1. Sc₂Mg₂AgAu₂Zn in P-4m2: r2SCAN volume 18.2 Å³ per atom
2. MgIrAl in P-62m: r2SCAN volume 16.2 Å³ per atom
3. CeUH₂Br₄ in P-6m2: r²SCAN+rVV10 volume 24.3 Å³ per atom
4. Th(C₂O₄)₂·2H₂O in C2/c: r²SCAN+rVV10 volume 10.9 Å³ per atom [experiment: volume 11.32 Å³/atom (296 K, diffraction)]